DFT results

| Crystal | Symmetry | System | Functional | Remark | Result | experiment |
|---|---|---|---|---|---|---|
| wurtz-stannite Li2CdSnS4 | - | - | a calculation of effective masses (r2SCAN on HSE06+D3's structure, without spin-orbit coupling) | - | DOS effective mass of electrons m_de 0.30 m_0; hole DOS mass 2.99 m_0; mean hole effective mass m_h* 1.76 m_0; smallest splitting between the lowest and next conduction bands near the conduction band minimum 0.48 eV; lightest principal electron mass 0.24 m_0; m*_e along the heaviest axis 0.36 m_0 | - |
| MgFe6Ge6 | P6/mmm | - | r²SCAN | - | cell volume per atom 13.8 Å3/atom | volume = 13.76 Å³/atom (diffraction) |
| Li3LuCl6 | C2 | - | r²SCAN | - | ε_STH − ε_VBM 3.09 eV; E_ST(h⁺) 1.039 eV | - |
| Zr2BN | I41/amd | - | r²SCAN | - | magnetization M 0.00 μB per atom | - |
| TeS2 | R-3m | - | HSE06+D3 | - | ΔE_f 0.14 eV atom⁻¹ | - |
| Rb2AgAsS4 | P-1 | - | r2SCAN, harmonic | - | minimum optical phonon frequency at q = 0 (r2SCAN, imaginary given as negative) 27 cm⁻¹; r2SCAN wavenumber of the highest optical mode at Γ excluding the non-analytical term 428 cm⁻¹; lowest cell-doubling phonon frequency (r2SCAN, negative if imaginary) 15 cm⁻¹; largest imaginary phonon frequency (r2SCAN, given as negative, 0 if none) 0 cm⁻¹; maximum phonon frequency (r2SCAN) 435 cm⁻¹; r2SCAN phonon frequency averaged over all modes 160 cm⁻¹ | - |
| PbTeSe3 | P21/c | - | HSE06 | - | calculated band gap E_g 1.47 eV | - |
| samarium sesquisulfide | Pnma | - | HSE06+D3 | - | cell volume per atom 21.8 Å3/atom | - |
| (201) Ni3Cu4Zn surface | P4/mmm | spin polarization neglected | r²SCAN | - | workfunction 4.94 eV | - |
| TiRhCu2 | P4mm | - | r2SCAN+rVV10 | - | cell volume per atom 13.2 Å3/atom | - |
| Ga2SiTe | I-42d | - | an optimally tuned hybrid (PBE-based) | - | optimally tuned short-range exact-exchange fraction 23.1 %; position variance ⟨r²⟩ − ⟨r⟩² of the tuning Wannier function 2.73 Å² | - |
| Ag2GeSeS2 | Cmc21 | - | HSE06+D3 | - | calculated band gap E_g 1.59 eV | - |
| (101) MAB phase manganese aluminium boride surface | - | - | r²SCAN | - | specific surface energy 2.12 J m-2 | - |
| Ag2CdGeTe2S2 | C2 | - | HSE06 | - | cell volume per atom 27.4 Å3/atom | - |
| Hf12Sn3TcO32 | C2 | - | PBE0 | the magnetic order is undecided | magnetization M 0.06 μB per atom | - |
| nickel(II) perchlorate | R-3 | scheme: MBD-FI, parts: layers | HSE06 without dispersion (on r2SCAN+U+rVV10's structures) | - | exfoliation energy (HSE06, no vdW correction) -5.3 meV/Å^2 | - |
| Sc3As2 | Pnma | - | r²SCAN | the magnetic order is undecided | magnetization M 0.17 μB per atom | - |
| IrSi64 | R-3m | interstitial He | r²SCAN | - | binding energy (BE) of one additional He atom -1.02 eV; volume change on inserting one He atom 3.4 Å^3; change in the cell's net magnetic moment due to a single helium interstitial 0.00 μB | - |
| La3Pt4In7 | C2/m | - | r2SCAN+rVV10 | - | bulk modulus of elasticity 98 GPa; rigidity modulus 30 GPa; modulus of elasticity 82 GPa | - |
| (100) Fe5Co3 surface | Im-3m | - | r²SCAN | - | specific surface energy 2.92 J m-2 | - |
| Zr2CTe | R3m | - | r2SCAN, with faces that a learned potential relaxed and DFT didn't | - | energy of formation of a 5 nm nanocrystal based on surface slabs optimised with an ML potential instead of DFT -0.793 eV atom⁻¹ | - |
| Ni2AsTe2 | P63/mmc | - | rev-vdW-DF2 | - | cell volume per atom 19.5 Å3/atom | - |
| thallium bismuth ditelluride | R-3m | neutral Te vacancy defect | r2SCAN+rVV10 | - | ΔM_tot per vacancy 0.00 μB | - |
| Cu2CdGeSe3S | Cm | neutral Cu vacancy defect | r²SCAN | - | ΔM_tot per vacancy 0.00 μB | - |